Calculated properties

We ran DFT-LDA on MgAgAs-type NiLuSb ((111) in-plane biaxial strain of +1.2%) (remark: doubtful: the gap is so narrow that the bands may be crossed or inverted) and found that its theoretical band gap E$_{g}$ is 0.11 eV.
We ran PET-OMAD-S (machine-learned potential) on Nb$_{2}$TaN$_{3}$ (space group Cm, monoclinic) ((001) in-plane biaxial strain of -0.8%) and found that its volume is 10.5 Å^3/atom.
We ran PBE+D3(BJ) on NbSSe (space group P3m1, trigonal) and found that its cell length a is 3.360 Å, its lattice parameter c is 23.92 Å, its volumetric mass density is 5.793 g/cm3 and its mean nearest-neighbor separation is 2.518 Å.
Measurements on WTe2 (Pmn21) find a = 3.496, b = 6.282, c = 14.073 Å (orthorhombic Td, earlier experimental lattice parameter, on the paper's own axes) and a density of 9.43 g/cm³ (orthorhombic, 298 K). When orthorhombic WTe$_{2}$ is calculated with r²SCAN+D3(BJ), the cell length a is 3.502 Å, the lattice parameter b is 6.273 Å, the lattice parameter c is 14.24 Å, the volumetric mass density is 9.324 g/cm3, the mean nearest-neighbor separation is 2.743 Å and the minimum distance from Te to its nearest neighbors is 2.705 Å.
When Ti$_{2}$ZrBa$_{3}$O$_{9}$ (space group Cmmm, orthorhombic) is calculated with DFT (PBEsol) (remark: doubtful: it includes the strain energy of another functional's geometry), the formation enthalpy is -3.23 eV atom⁻¹.
When rhombohedral AlLaO$_{3}$ (space group R$\bar{3}$c, rhombohedral) is calculated with DFT (PBEsol), the minimum optical phonon frequency ω$_{min}$ at the Γ point (imaginary modes negative) is 27.68 cm-1.
When Cd3ZnS4 (space group Cm) is calculated with HSE06@PBE, the theoretical E$_{g}$^dir is 2.143 eV.
We ran RPBE on GaAuSi (space group F$\bar{4}$3m, cubic) and found that its formation enthalpy is 0.07 eV atom⁻¹.
When PbSrO$_{3}$ (space group Pm$\bar{3}$m, cubic) (at the lattice parameters of SrTiO$_{3}$) is calculated with SevenNet-0 (machine-learned potential), the shear modulus (VRH average) is 89.18 GPa, the E$_{VRH}$ is 240.3 GPa, the C$_{11}$ is 525.1 GPa, the C$_{12}$ is 131.7 GPa, the C$_{44}$ is 49.13 GPa and the Poisson's ratio (Voigt–Reuss–Hill average) is 0.348.
When an atomically thin sheet of BiSb$_{3}$Te$_{6}$ (in-plane strain: +3%, biaxial) is calculated with HSE06@PBE (remark: doubtful: the k-points may have missed a band edge, or a crossing of bands), the theoretical band gap E$_{g}$ is 0.86 eV.
When rhombohedral LaOF is calculated with HSE06@PBE, the theoretical band gap E$_{g}$ is 6.49 eV.
We ran DFT (r2SCAN) on YSc2AlN4 (space group Cm) and found that its volume is 11.6 Å^3/atom.
We ran HSEsol on NaHMn$_{2}$O$_{5}$ (space group Cm, monoclinic) (remark: not the ground state) and found that its theoretical band gap E$_{g}$ is 0.00 eV.
We ran DFT (PBEsol) on TiPtSi2 (space group Pmmm) and found that its formation enthalpy is -0.66 eV atom⁻¹.
We ran DFT (PBEsol) on ordered Mg$_{0.5}$Zn$_{0.5}$O (space group P4/mmm, tetragonal) ((001) in-plane biaxial strain of -0.75%) and found that its minimum optical phonon frequency ω$_{min}$ at the Γ point (imaginary modes negative) is 188.2 cm-1, its average ε$_{∞}$ is 4.250, its long-wavelength index of refraction (isotropic average) is 2.061 and its birefringence Δn (n$_{e}$ − n$_{o}$) is 0.010.
We ran SevenNet-l3i5 (machine-learned potential) on Cu$_{2}$CdO$_{3}$ (space group P3m1, trigonal) ((0001) in-plane biaxial strain of +0.8%) and found that its volume is 13.5 Å^3/atom.
When rock-salt TiN (space group Fm-3m) (-0.75% biaxial strain in the (001) plane) is calculated with DFT (PBEsol), the minimum optical phonon frequency ω$_{min}$ at the Γ point (imaginary modes negative) is 524.6 cm-1.
When unstrained BP (zinc blende, F-43m) is measured, the highest zone-centre phonon is 794 cm⁻¹ (300 K, Raman scattering). When zinc blende BP (-3% uniaxial deformation along [110], cell otherwise fixed) is calculated with GFN1-xTB (tight binding) (remark: without LO-TO splitting), the highest phonon wavenumber at q = 0 (without LO–TO splitting) is 822 cm-1.
When NiFeB (space group Fmmm, orthorhombic) ((010) in-plane biaxial strain of -2%) is calculated with DFT-LDA, the net magnetization is 0.65 Bohr magnetons per atom.
In experiments on unstrained InP (zincblende, F-43m), the highest zone-centre phonon is 308.2 cm⁻¹ (4.2 K, quoted from earlier work). When InP (+1% (001) biaxial strain, out-of-plane dimension fixed) is calculated with GFN1-xTB (tight binding) (remark: without LO-TO splitting), the highest phonon wavenumber at q = 0 (without LO–TO splitting) is 322 cm-1.
We ran rev-vdW-DF2 on an atomically thin sheet of ordered Sn$_{0.5}$Ge$_{0.5}$Se (remark: doubtful) and found that its electron affinity (EA) is 3.95 eV.
We ran rev-vdW-DF2 on Sn$_{2}$WZrS$_{4}$ (space group P$\bar{6}$m2, hexagonal) ((0001) in-plane biaxial strain of +1.5%) and found that its lattice strain perpendicular to the (0001) planes is -0.689 %.
When antifluorite Be$_{2}$Si ((001) in-plane biaxial strain of -1%) is calculated with DFT (PBEsol), the volumetric mass density is 2.127 g/cm3, the mean nearest-neighbor separation is 2.270 Å, the minimum distance from Si to its nearest neighbors is 2.270 Å, the maximum first-shell bond length around silicon is 2.270 Å and the lattice strain perpendicular to the (001) planes is 1.136 %.
We ran PBE+D3(BJ) on ordered Hf$_{0.6}$Zr$_{0.4}$Se$_{2}$ (space group P$\bar{3}$m1, trigonal) and found that its C$_{44}$ is 14.54 GPa and its Poisson's ratio (Voigt–Reuss–Hill average) is 0.204.
In the lab, GaN (F-43m) shows an electron mass of 0.15 m_e (zincblende, band edge). We ran WC on zinc-blende GaN (space group F-43m) and found that its effective mass of electrons is 0.16 mₑ.
We ran DFT (PBEsol) on Li2MgGeO4 (space group C2/m) and found that its formation enthalpy is -2.21 eV atom⁻¹.
When Sn2Si3 (space group Cm) (-1% biaxial strain in the (001) plane) is calculated with PET-OMat-S (machine-learned potential), the volume is 25.6 Å^3/atom.
When FeTiLa$_{2}$O$_{6}$ (space group P4/mmm, tetragonal) is calculated with DFT (PBE), the volumetric mass density is 6.502 g/cm3, the mean nearest-neighbor separation is 2.100 Å, the cell length a is 3.909 Å, the lattice parameter c is 7.981 Å and the average distance from the Fe site to its 6 nearest neighbors is 1.987 Å.
We ran DFT (r2SCAN) on Mg$_{3}$Si$_{2}$GeN$_{6}$ (space group P31m, trigonal) and found that its cell length a is 5.411 Å, its lattice parameter c is 5.281 Å, its volumetric mass density is 3.544 g/cm3 and its mean nearest-neighbor separation is 1.797 Å.
Experiment gives unstrained AlSb (F-43m) a highest zone-centre phonon of 319 cm⁻¹ (infrared reststrahlen reflectivity). We ran DFT (PBE) on wurtzite AlSb ((0001) in-plane biaxial strain of -2.4%) (remark: without LO-TO splitting) and found that its highest phonon wavenumber at q = 0 (without LO–TO splitting) is 320 cm-1.
We ran HSE06@PBE on SnZnAg$_{2}$S$_{4}$ (space group I$\bar{4}$2m, tetragonal) and found that its theoretical band gap E$_{g}$ is 1.30 eV.
When AlCuNaS$_{3}$ (space group Imm2, orthorhombic) is calculated with MACE-MPA-0 (machine-learned potential), the formation enthalpy is -0.50 eV atom⁻¹.